Simulation summary

monoclinic AlInGa2As4 [Pm, no. 6] (1 + 1 superlattice) was studied in CHGNet 0.3.0 (machine-learned potential), where its volume equals 25.2 Å³/atom.
hexagonal TiCuAu [P6/mmm, no. 191] (1 + 1 superlattice) was studied in EAM (force field), where its volume equals 16.2 Å³/atom.
cubic AuSn2 [Fm-3m, no. 225] was studied in LDA+SOC, where its density of states within about 0.4 eV of the Fermi level equals 0.480 states/eV per atom.
Within MACE-MPA-0 (machine-learned potential), trigonal LaCeCu2Si2 [P-3m1, no. 164] (1 + 1 superlattice) is found to have a volume of 20.7 Å³/atom.
cubic Ni4InSb [F-43m, no. 216] was studied in MACE-MPA-0 (machine-learned potential), where its Poisson's ratio (Hill average) equals 0.436, its longitudinal speed of sound in a polycrystal equals 4.075 km/s, its transverse speed of sound in a polycrystal equals 1.376 km/s and its elastic Debye temperature equals 191.3 K.
Within r²SCAN, MgAlB4 [P6/mmm] (1 + 1 superlattice) is found to have a density of states within about 0.4 eV of the Fermi level of 0.105 states/eV per atom.
Sc4Hf2TlIn [P4/mmm] (1 + 1 superlattice) was studied in HSE06, where its density of states within about 0.4 eV of the Fermi level equals 0.755 states/eV per atom.
monoclinic In2Se2TeS [Cm, no. 8] (1 + 1 superlattice) was studied in r²SCAN (remark: doubtful), where its hole mass (harmonic mean over directions) equals 0.385 m_e.
orthorhombic Nb2IrPtSi2 [Pmc2_1, no. 26] (1 + 1 superlattice) was studied in HSE06, where its calculated band gap equals 0.00 eV.
MnCoN2 [P-4m2] (4 + 4 superlattice) was studied in PBEsol, where its volume equals 9.3 Å³/atom.
tetragonal Fe4Pt6CoNi [P4/mmm, no. 123] (2 + 2 superlattice) was studied in PBEsol, where its calculated band gap equals 0.00 eV.
Within MACE-MPA-0 (machine-learned potential), monoclinic MgCu2SnSe2S2 [P2, no. 3] (1 + 1 superlattice) is found to have a shear modulus (Hill average) of 19.89 GPa, a Young's modulus (Hill average) of 53.24 GPa, a highest zone-centre vibration of the computed cell of 312.9 cm⁻¹, a Poisson's ratio (Hill average) of 0.338, a longitudinal speed of sound in a polycrystal of 4.266 km/s and a transverse speed of sound in a polycrystal of 2.109 km/s.
TaPtSe4 [P-3m1] (1 + 1 superlattice) was studied in optB88-vdW, where its bulk modulus equals 43 GPa.
Within RPA@r²SCAN, zinc-blende scandium nitride [F-43m, no. 216] is found to have a formation energy of -1.69 eV/atom. In experiments on ScN (Fm-3m), the formation enthalpy is -75 kcal/mol, or -1.63 eV/atom (298 K).
orthorhombic yttrium tantalate (YTaO4) [Cmc2_1, no. 36] was studied in PBEsol, where its volume equals 13.0 Å³/atom. As measured, YTaO4 (P2/c) has a volume of 12.21 Å³/atom (diffraction).
Within PET-OMat-S (machine-learned potential), Au3GaTe2Se2 [Cm] (2 + 2 superlattice) is found to have a shear modulus (Hill average) of 12.08 GPa, a Young's modulus (Hill average) of 33.85 GPa, a Poisson's ratio (Hill average) of 0.401, a longitudinal speed of sound in a polycrystal of 3.042 km/s, a transverse speed of sound in a polycrystal of 1.236 km/s and an elastic Debye temperature of 136.9 K.